Calculated properties

Q: What does PBE0@PBE give for ZnSnO₂ (P2₁/m)?
A: The theoretical minimum direct band gap is 2.804 eV.

Q: What does DFT (LDA) give for GaBN₂ (P6̄2m)?
A: The theoretical minimum direct band gap is 2.279 eV.

Task: estimate the HSE06@PBE result for SnSi3O8 (P3) (+1.5% biaxial strain in the (0001) plane).
Answer: theoretical minimum direct band gap 5.300 eV

Q: What does PBEsol+U give for rutile-type FeF₂?
A: The theoretical minimum direct band gap is 2.973 eV.

Q: What does LDA (VWN) give for SnTiPb₂O₆ (Fm3̄m)?
A: The theoretical minimum direct band gap is 2.590 eV.

Task: estimate the hybrid DFT (HSE06) result for cubic TiBaO₃ (Pm3̄m).
Answer: theoretical minimum direct band gap 3.111 eV
Measurements on it find a band gap of 3.41 eV (thermal gap from high-temperature equilibrium conductivity (above 600 C), conductivity minimum vs PO2).

Q: What does GW (G₀W₀@PBEsol) give for GeTi₃O₈ (P4̄m2)?
A: The theoretical minimum direct band gap is 4.064 eV.

Task: estimate the WC result for Ge₃SSeTe (P3m1).
Answer: theoretical minimum direct band gap 0.578 eV

Task: estimate the MS2 result for Ta2O5 (Cmmm).
Answer: theoretical minimum direct band gap 2.955 eV
When Ta2O5 (Amm2) is measured, the band gap is 4.0 eV (powder, diffuse reflectance).

Task: estimate the DFT (r2SCAN) result for ordered In₀.₅Ga₀.₅P₀.₅As₀.₅ (Pm) (+3% biaxial (100) strain at constant perpendicular cell length).
Answer: theoretical minimum direct band gap 0.328 eV

Task: estimate the TPSS result for ordered Mg₃Sb₁.₅As₀.₅ (R3̄m).
Answer: theoretical minimum direct band gap 0.380 eV

Q: What does DFT-PBE give for cubic TiPbO₃ (Pm3̄m)?
A: The theoretical minimum direct band gap is 1.615 eV.

Task: estimate the rev-vdW-DF2 result for GeSi2O6 (C222) (at 6 GPa).
Answer: theoretical minimum direct band gap 4.571 eV

Q: What does DFT (LDA) give for ZnPbO₂ (P4mm) (uniaxial [110] strain of +2.4%)?
A: The theoretical minimum direct band gap is 1.839 eV.

Task: estimate the GW (G₀W₀@PBE) result for B1 AlN ((110) biaxial strain, ε = -4.5%).
Answer: theoretical minimum direct band gap 7.708 eV
Experiment gives AlN (F-43m) a smallest direct gap of 5.93 eV (film, spectroscopic ellipsometry).

Q: What does r2SCAN+D3(BJ) give for β-GaS (P63/mmc) (-1% biaxial strain in the (0001) plane)?
A: The theoretical minimum direct band gap is 2.317 eV.
As measured, unstrained GaS (P63/mmc) has a smallest direct gap of 3.05 eV.

Q: What does PBEsol+D3(BJ) give for ordered Mg₀.₄Zn₀.₆O (Cm)?
A: The theoretical minimum direct band gap is 1.629 eV.
When Mg0.4Zn0.6O (alloy, wurtzite, P63mc) is measured, the optical gap is 4.35 eV (film, 298 K, approximate, excitonic absorption edge, barrier layers, optical transmittance).

Task: estimate the GFN1-xTB (tight binding) result for B₅P₃As₂ (R3m).
Answer: theoretical minimum direct band gap 2.968 eV

Task: estimate the revTPSS result for ordered Na₀.₅K₀.₅NbO₃ (R3).
Answer: theoretical minimum direct band gap 2.306 eV

Task: estimate the HSE06@PBE result for BaCsI₃ (Pm3̄m) (in the CsPbI₃ lattice).
Answer: theoretical minimum direct band gap 4.641 eV

Q: What does WC give for cubic HfO2 (Fm-3m)?
A: The theoretical minimum direct band gap is 3.853 eV.
Experiment gives HfO2 (monoclinic, P21/c) a smallest direct gap of 5.61 eV (powder, 300 K, diffuse reflectance).

Q: What does rev-vdW-DF2 give for GeScSb3Te7 (P3m1)?
A: The theoretical minimum direct band gap is 0.452 eV.

Q: What does PBE0 give for ordered PbHf₀.₅Ti₀.₅O₃ (P4/mmm)?
A: The theoretical minimum direct band gap is 3.528 eV.

Q: What does HSE03 give for Ti₂PbSrO₆ (I4mm) (uniaxial [001] strain of -2.25%)?
A: The theoretical minimum direct band gap is 3.196 eV.

Task: estimate the HSE06@PBE result for Ge2SiN4 (I-42d) (+1% biaxial strain in the (001) plane).
Answer: theoretical minimum direct band gap 4.037 eV

Task: estimate the vdW-DF-cx result for 1T-SnS₂ ((0001) biaxial strain, ε = +0.5%).
Answer: theoretical minimum direct band gap 1.159 eV
In the lab, unstrained SnS2 (CdI2 type (C6), P-3m1) shows a smallest direct gap of 2.88 eV (direct transition, optical absorption).

Q: What does hybrid DFT (HSE06) give for TaCu₃Se₃S (R3m)?
A: The theoretical minimum direct band gap is 2.971 eV.

Task: estimate the DFT (LDA) result for a freestanding sheet of ordered InTa₀.₅Nb₀.₅P₂Br₂.
Answer: theoretical minimum direct band gap 0.383 eV

Task: estimate the DFT (LDA) result for ordered Ge₀.₅Sn₀.₅O (Pmm2).
Answer: theoretical minimum direct band gap 0.677 eV

Q: What does HSE06@PBE give for Ga2AlAs3 (I-4m2)?
A: The theoretical minimum direct band gap is 1.321 eV.

Task: estimate the HSE06@PBE result for Sn₂MgO₃ (Cmc2₁).
Answer: theoretical minimum direct band gap 2.373 eV

Q: What does DFT (r2SCAN) give for half-Heusler NiLuSb (F4̄3m)?
A: The theoretical minimum direct band gap is 1.281 eV.